Calculated properties

LiCuO2 (C2/m); PBEsol0; computed Eg^dir 3.456 eV
Sn2F3I (Cmcm); HSE06@PBE; computed Eg^dir 3.195 eV
Si2CN4 (Aea2, #41), (001) biaxial strain, ε = +1.2%; SCAN; computed Eg^dir 4.929 eV
AlInPAs (R3m, #160), (11-20) biaxial strain, ε = +1.6%; HSEsol; computed Eg^dir 1.464 eV
baria (P63/mmc, #194); GW (G0W0 from PBE); computed Eg^dir 3.275 eV [experiment: BaO (NaCl type, Fm-3m): smallest direct gap = 3.98 eV (single crystal, 2 K, direct gap at X point)]
GaAlN2 (R-3m, #166); rSCAN; computed Eg^dir 3.493 eV
Ga4AlAs5 (Cm, #8), under uniaxial strain of -2% in the [010] direction; PBE0@PBE; computed Eg^dir 1.780 eV [experiment: Al0.2Ga0.8As (alloy, F-43m): band gap = 1.76 eV (film, low temperature, -400 mV bias, photocurrent onset)]
hafnium zirconate (P-4m2, #115), under uniaxial strain of +2% in the [110] direction; vdW-DF2; computed Eg^dir 3.979 eV
2H-aluminum monophosphide, under uniaxial strain of -2% in the [1-100] direction; PBE0; computed Eg^dir 3.973 eV [experiment: unstrained AlP (F-43m): smallest direct gap = 3.62 eV (experimental value from Madelung's handbook)]
NaGaTe2 (I4/mcm, #140), lattice fixed to that of NaInTe2; PBEsol; computed Eg^dir 0.309 eV
NaYbS2 (R-3m, #166), under uniaxial strain of +1% in the [0001] direction; LAK (remark: 4f levels left out); computed Eg^dir 3.943 eV
lithium metatantalate (Cmcm, #63); HSE06@PBE; computed Eg^dir 5.604 eV [experiment: LiTaO3 (R3c): smallest direct gap = 4.9 eV (298 K)]
ferroelectric lithium metaniobate, [11-20] axis strained by -1.5%, remaining dimensions unchanged; HSE06@PBE; computed Eg^dir 5.490 eV [experiment: unstrained LiNbO3 (R3c): smallest direct gap = 4.0 eV (single crystal, 298 K, direct transition)]
Sr2MgPb2O7 (P-421m, #113); PBEsol+D3; computed Eg^dir 1.376 eV
ZnSn3O4 (P4mm, #99), pressurized to 1.5 GPa; HSE06@PBE; computed Eg^dir 2.233 eV
SbNbC2 (P63mc, #186), pressurized to 1 GPa; HSE06@PBE; computed Eg^dir 1.659 eV
BVO4 (Cmmm, #65); PBEsol (remark: doubtful: the gap is so narrow that the bands may be crossed or inverted); computed Eg^dir 0.112 eV
zirconium titanate (Pmma, #51); HSE06; computed Eg^dir 3.730 eV [experiment: ZrTiO4 (alloy, Pbcn): band gap = 3.65 eV (diffuse reflectance at room temperature)]
c-hafnium(IV) oxide, pressurized to 4 GPa; HSEsol; computed Eg^dir 5.339 eV [experiment: HfO2 (phase not stated) at ambient pressure: smallest direct gap = 5.9 eV]
hexagonal Ge2Sb2Te5 (P-3m1); HSE06@PBE; computed Eg^dir 0.486 eV [experiment: optical gap = 0.5 eV (hexagonal)]
RbYTiO4 (I4mm), on the lattice of RbLaTiO4; HSE06; computed Eg^dir 3.862 eV
Hf4ZrSe10 (P-3m1, #164), under biaxial strain of +2.4% in the (0001) plane, other dimensions fixed; HSE06@PBE; computed Eg^dir 1.942 eV
Ba2ZrTiO6 (Pmm2, #25), (010) biaxial strain, ε = -0.5%; PBE; computed Eg^dir 2.716 eV
WMoSe4, ultrathin sheet; HSE03; computed Eg^dir 1.796 eV
Ba2HfPbO6 (P4/mmm, #123), under uniaxial strain of -2.4% in the [001] direction; HSE06; computed Eg^dir 2.400 eV
Y2HfTiO7 (Cm, #8), (010) biaxial strain, ε = -3%; GW (G0W0 from PBE); computed Eg^dir 6.261 eV
MgZnO2 (P3m1, #156), (0001) biaxial strain, ε = +1.5%; HSE06@PBE; computed Eg^dir 3.691 eV [experiment: MgZnO2 (alloy, P63mc): band gap = 4.5 eV (film)]
ferroselite (iron diselenide); PBEsol; computed Eg^dir 0.898 eV
FeSi-type ruthenium monosilicide (P213, #198), pressurized to 6 GPa; GW (G0W0 from PBE) (remark: doubtful: the step to a band edge, which was taken from another method's bands, may not hold here); computed Eg^dir 0.429 eV [experiment: RuSi (P213) at ambient pressure: band gap = 0.26 eV (electrical transport)]
wurtzite GaN (P63mc), +3% biaxial strain in the (11-20) plane, other dimensions held; PBE+D3(BJ); computed Eg^dir 1.317 eV [experiment: unstrained GaN (hexagonal, P63mc): band gap = 3.4 eV]
NaBiS2 (R-3m), -0.5% biaxial strain in the (0001) plane; PBE+D3(BJ); computed Eg^dir 1.582 eV [experiment: NaBiS2 (alloy, Fm-3m): band gap = 1.4 eV (nanostructure, optical absorption)]
orthorhombic MgGeN2 (Pna21); HSE06@PBE; computed Eg^dir 4.127 eV [experiment: MgGeN2 (Pna21): band gap = 4.28 eV (film, optical transmittance)]